Crystal & Space group & Case & expt. & Functional & Remark & Result \\
\hline
LaLuZrGa2 & I-4m2, no. 119 & at 8 GPa & - & r2SCAN meta-GGA & - & change in volume -9.151 % \\
hexagonal cadmium sulphide & - & at 6 GPa & CdS (P63mc) at ambient pressure: volume = 25.12 Å³/atom (diffraction) & mBEEF & - & volume 24 Å³/atom \\
MgHg5Se4Te2 & P3m1, no. 156 & - & - & PBEsol+D3 & - & formation energy -0.3 eV/atom \\
Cs3Rb3H3Br2Cl & Cm, no. 8 & - & - & DD-PBE0+SOC & - & computed band gap 5.9 eV \\
V6MoRh & Cmmm & - & - & HSE06 hybrid DFT & - & formation energy -0.3 eV/atom \\
Sr2Mg2PdPtSi4 & C222 & +2.25% biaxial strain in the (100) plane & - & GGA-PBEsol & - & volume 20 Å³/atom \\
LaTlOSe2 & Aem2, no. 39 & - & - & TM & - & volume 23 Å³/atom \\
Na2SnF6 & P-31m & - & - & r2SCAN meta-GGA & - & volume 13 Å³/atom \\
TiNbP2 & R3m, no. 160 & - & - & optPBE-vdW & - & density of states within about 0.2 eV of the Fermi level 0.698 states/eV per atom; mean Fermi velocity 3.273 10⁵ m/s \\
MgSe2 & R-3m, no. 166 & - & - & DFT-LDA & without LO-TO splitting & highest zone-center phonon frequency 275 cm-1 \\
Li2ZnGeTe4 & I-42m, no. 121 & - & - & GGA-PBEsol & - & elastic constant C33 39.62 GPa; elastic constant C44 8.54 GPa; Poisson's ratio (Hill average) 0.344; longitudinal speed of sound in a polycrystal 3.077 km/s; transverse speed of sound in a polycrystal 1.500 km/s; elastic Debye temperature 164.0 K \\
BeZn2Te3 & P3m1, no. 156 & - & - & r2SCAN meta-GGA & - & volume 27 Å³/atom \\
Zn3Se2Te & Imm2 & -3% biaxial strain in the (001) plane & - & r2SCAN meta-GGA & - & energy relative to the unstrained cell 11.34 meV/atom; mean in-plane stress, positive in tension -2.548 GPa \\
ZnTaVO6 & P1 & - & - & HSE12 & - & computed band gap 4.6 eV \\
WPt5 & P-62m & - & - & HSE06 hybrid DFT & - & density of states within about 0.2 eV of the Fermi level 0.774 states/eV per atom; shear modulus (Hill average) 58.21 GPa; Young's modulus (Hill average) 164.1 GPa; elastic constant C11 432.3 GPa; elastic constant C12 246.0 GPa; elastic constant C13 221.9 GPa \\
Mg6SnPbNF & F-43m, no. 216 & - & - & SevenNet-0 (machine-learned potential) & - & shear modulus (Hill average) 22.39 GPa; Young's modulus (Hill average) 59.60 GPa; elastic constant C11 83.33 GPa; elastic constant C12 46.39 GPa; elastic constant C44 25.47 GPa; Poisson's ratio (Hill average) 0.331 \\
KNaAu2S2 & Amm2, no. 38 & - & - & GGA-PBEsol & - & volume 25 Å³/atom \\
Co3IrGe4 & Pm, no. 6 & - & - & r2SCAN meta-GGA & - & volume 13 Å³/atom \\
BSi2Sb & I-42d, no. 122 & - & - & GGA-PBEsol & - & density of states within about 0.2 eV of the Fermi level 0.091 states/eV per atom \\
Zr2P2S & I4/mmm, no. 139 & - & - & GGA-PBEsol & - & formation energy -0.9 eV/atom \\
copper germanium telluride & Imm2, no. 44 & - & - & r2SCAN meta-GGA & - & longest distance from Cu to its first shell of neighbours 2.566 Å \\
NbWVC3 & Amm2, no. 38 & - & - & PET-MAD-S 1.6 (machine-learned potential) & - & volume 10 Å³/atom \\
TaNbCu3Al3 & P4mm & -3% biaxial strain in the (001) plane & - & PET-OMAD-S (machine-learned potential) & - & energy relative to the unstrained cell 18.75 meV/atom; mean in-plane stress, positive in tension -7.098 GPa \\
Ba2HfO4 & I4/mmm, no. 139 & - & - & GGA-PBEsol & doubtful & mean lattice thermal conductivity at 300 K 3.083 W/(m K); lattice thermal conductivity along the c axis at 300 K 2.533 W/(m K); mean lattice thermal conductivity at 300 K with a single isotope of each element 3.087 W/(m K) \\